First-principles data

When the sodium lithium nickel oxide Na3Li3NiO4 (P63mc) is calculated with r2SCAN meta-GGA, the maximum local spin moment is 1.580 μ_B.
When the palladium silicide Pd2Si (P63/mmc) (under an applied pressure of 1.5 GPa) is calculated with SCAN, the electronic density of states near the Fermi level (within about 0.2 eV) is 0.424 states/eV per atom.
We ran MACE-MPA-0 (machine-learned potential) on the Ni-Cu compound NiCu (Pmmn) (ε_biax = -0.75% in the (001) plane) and found that its E_strain is 1.072 meV atom⁻¹ and its mean biaxial stress (tension positive) is -2.058 GPa.
When MgZn3SSe3 (Pm) (-2% biaxial strain in the (001) plane) is calculated with r2SCAN meta-GGA, the a-axis lattice constant is 7.859 Å, the cell parameter along the b axis is 3.927 Å, the unit-cell parameter c is 11.58 Å, the density is 4.547 g/cm3, the mean nearest-neighbour (NN) spacing is 2.413 Å and the shortest S–X distance (X in the first shell) is 2.345 Å.
We ran SevenNet-l3i5 (machine-learned potential) on tetragonal TiBaO3 (P4mm) (under uniaxial strain of -0.8% in the [001] direction) and found that its E_strain is 0.175 meV atom⁻¹ and its uniaxial stress (+ tensile, − compressive) is -0.529 GPa.
We ran SevenNet-l3i5 (machine-learned potential) on the zirconium aluminum antimonide Zr6AlSb (C2/m) (ε_biax = -2% in the (001) plane) and found that its E_strain is 4.424 meV atom⁻¹ and its mean biaxial stress (tension positive) is -1.601 GPa.
We ran PBE+D3(BJ) on Hg2TeO3 (Pma2) (under an applied pressure of 2 GPa) and found that its mean atomic volume is 17.8 Å^3/atom. In the lab, Hg2TeO3 (Pma2) at ambient pressure shows a volume of 19.69 Å³/atom (diffraction).
We ran DFT (PBEsol) on ordered Mg0.2Zn0.8S (R3m) (ε_biax = +3% in the (0001) plane) and found that its mean atomic volume is 20.7 Å^3/atom.
We ran DFT (PBE) on the tantalum molybdenum carbide Ta3Mo3C4 (P3m1) (ε_biax = -0.8% in the (0001) plane) and found that its ε⊥ (normal to the (0001) plane) is 0.626 %.
We ran PET-OMAD-S (machine-learned potential) on ordered AlP0.8As0.2 (I-4m2) and found that its enthalpy of formation is -0.54 eV atom⁻¹.
When In3Sb2As (C2221) is calculated with DFT (PBEsol) (remark: doubtful: it includes the strain energy of another functional's geometry), the energy per atom referenced to the I-4m2 atomic arrangement is -6.627 meV atom⁻¹.
When the gallium aluminum nitride Ga5AlN6 (R3) (+1.6% strain along the [0001] axis, no transverse cell relaxation) is calculated with GFN1-xTB (tight binding), the E_strain is 1.990 meV atom⁻¹ and the uniaxial stress (+ tensile, − compressive) is 3.043 GPa.